Experiment gives Al4C3 (R-3m) a band gap of 2.3 eV (single crystal, optical absorption). With DFT-r2SCAN, we obtain for rhombohedral tetraaluminium tricarbide a calculated max. energy gap near EF of 1.693 eV and a calculated HOMO-LUMO energy gap ΔEHL of 1.693 eV.
With DSH, we obtain for a neutral Mn interstitial in Ca5MnSe6 (space group C2/m) (36-atom cell) (remark: doubtful) a calculated max. energy gap near EF of 1.646 eV.
With DFT-HSE06, we obtain for Ti substituting for Cr in a sheet of CrI3 (1 in 8) (remark: doubtful) a calculated max. energy gap near EF of 2.067 eV.
With DFT (LDA), we obtain for neutral v_O (1-fold site) in SrHfV2O8 (space group P-3m1) (36 atoms per supercell) a calculated max. energy gap near EF of 1.885 eV and a calculated HOMO-LUMO energy gap ΔEHL of 0.000 eV.
With DFT-r2SCAN, we obtain for Fe substituting for Ga in ScGa2AlN4 (space group Cmmm) (1 in 8) a calculated max. energy gap near EF of 0.561 eV and a calculated HOMO-LUMO energy gap ΔEHL of 0.561 eV.
With DFT-r2SCAN, we obtain for neutral Rh_Zn in ScRhZn4 (space group F-43m) (24 atoms per supercell) a calculated max. energy gap near EF of 0.423 eV and a calculated HOMO-LUMO energy gap ΔEHL of 0.000 eV.
Calculations on Se substituting for O (site 1 of 2) in MgY2HfO6 (space group R3) (1 in 24) with DFT-HSE06 yield a calculated max. energy gap near EF of 5.203 eV and a calculated HOMO-LUMO energy gap ΔEHL of 5.203 eV.
Calculations on neutral Y_Ga in YGaI4 (space group C2/m) (36 atoms per supercell) with N12 (remark: doubtful) yield a calculated max. energy gap near EF of 1.575 eV.
With mBJ, we obtain for Cd2HgS2Se (space group I-4m2) a calculated max. energy gap near EF of 1.600 eV and a calculated HOMO-LUMO energy gap ΔEHL of 1.600 eV.
Experimentally, undoped LiNbO3 (R3c) has an optical gap of 3.78 eV. With SOGGA11-X, we obtain for K substituting for Nb in ferroelectric LiNbO3 (space group R3c) (12.5% K) (remark: doubtful) a calculated max. energy gap near EF of 2.699 eV.
Calculations on neutral V_S in ordered PbS0.5Te0.5 (space group P-1) (32 atoms per supercell) with DFT-PBEsol yield a calculated max. energy gap near EF of 0.250 eV and a calculated HOMO-LUMO energy gap ΔEHL of 0.228 eV.
Experimentally, undoped SiO2 (amorphous, fused silica) has a band gap of 9.0 eV (298 K). With DFT-HSE06, we obtain for Nb substituting for Si in alpha-cristobalite SiO2 (space group P41212) (25% Nb) (remark: doubtful: the cells may differ in a second way, such as a distortion that only some of them made, so their differences needn't come from the stated change) a calculated max. energy gap near EF of 3.102 eV and a calculated HOMO-LUMO energy gap ΔEHL of 2.414 eV.
With r2SCAN+D3(BJ), we obtain for ordered HfS0.2Se1.8 (space group P3m1) a calculated max. energy gap near EF of 0.786 eV and a calculated HOMO-LUMO energy gap ΔEHL of 0.786 eV.
Calculations on FrY2F7 (space group Cmmm) with DFT-r2SCAN yield a calculated max. energy gap near EF of 7.273 eV and a calculated HOMO-LUMO energy gap ΔEHL of 7.273 eV.
Calculations on neutral V_S in ordered NaNbSe1.5S0.5 (space group P3m1) (32 atoms per supercell) with DD-RSH-CAM yield a calculated max. energy gap near EF of 0.771 eV and a calculated HOMO-LUMO energy gap ΔEHL of 0.771 eV.
Calculations on GdScO3 (space group Pnma) with DD-r2SCANH yield a calculated max. energy gap near EF of 6.823 eV, a calculated HOMO-LUMO energy gap ΔEHL of 6.823 eV and a largest single-site spin moment (m_max) of 6.879 μB.
When ZnSiAs2 (I-42d) is measured, the band gap is 1.7 eV (chalcopyrite, 298 K). With DD-RSH-CAM+SOC, we obtain for chalcopyrite zinc silicon diarsenide (space group I-42d) a calculated max. energy gap near EF of 1.688 eV and a calculated HOMO-LUMO energy gap ΔEHL of 1.688 eV.
Calculations on a neutral Cd vacancy (next to 1 S and 3 Se) in Cd5SSe4 (space group I-4) (30-atom cell) with r2SCAN+D3(BJ)-ATM (remark: doubtful: the moment doesn't fit the electron count, so bands are partly filled on this k-mesh) yield a calculated max. energy gap near EF of 1.167 eV and a calculated HOMO-LUMO energy gap ΔEHL of 0.000 eV.
With mBJ, we obtain for S substituting for P in BeSiP2 (space group I-42d) (1 in 32) a calculated max. energy gap near EF of 1.842 eV and a calculated HOMO-LUMO energy gap ΔEHL of 0.000 eV.
Measurements on undoped HgSe (F-43m) find a band gap of 0.0 eV (zero-gap material). With DFT-HSE06, we obtain for Ni substituting for Hg in cinnabar-type HgSe (space group P3221) (1 in 12) a calculated max. energy gap near EF of 1.095 eV and a calculated HOMO-LUMO energy gap ΔEHL of 1.095 eV.
Calculations on neutral V_Se in Ba3SSe2 (space group P-3m1) (24 atoms per supercell) with PBEsol+D3(BJ) yield a calculated max. energy gap near EF of 2.024 eV and a calculated HOMO-LUMO energy gap ΔEHL of 0.000 eV.
With DFT-HSE06, we obtain for P_O (site 2 of 2) in ScInO3 (space group R3) (1/24 substitution) (remark: doubtful: the cell isn't fully relaxed) a calculated max. energy gap near EF of 1.532 eV, a calculated HOMO-LUMO energy gap ΔEHL of 1.532 eV, a total magnetic moment per cell of 1 μB and a largest single-site spin moment (m_max) of 0.445 μB.
With DFT-HSE06, we obtain for S_Br (3-fold site) in ordered Cs0.6Li0.4Br (space group Cm) (1/15 substitution) a calculated max. energy gap near EF of 3.008 eV, a calculated HOMO-LUMO energy gap ΔEHL of 1.985 eV, a total magnetic moment per cell of 1 μB and a largest single-site spin moment (m_max) of 0.642 μB.
Calculations on ScCuHfSe4 (space group Imma) with SCAN0 yield a calculated max. energy gap near EF of 1.446 eV and a calculated HOMO-LUMO energy gap ΔEHL of 1.446 eV.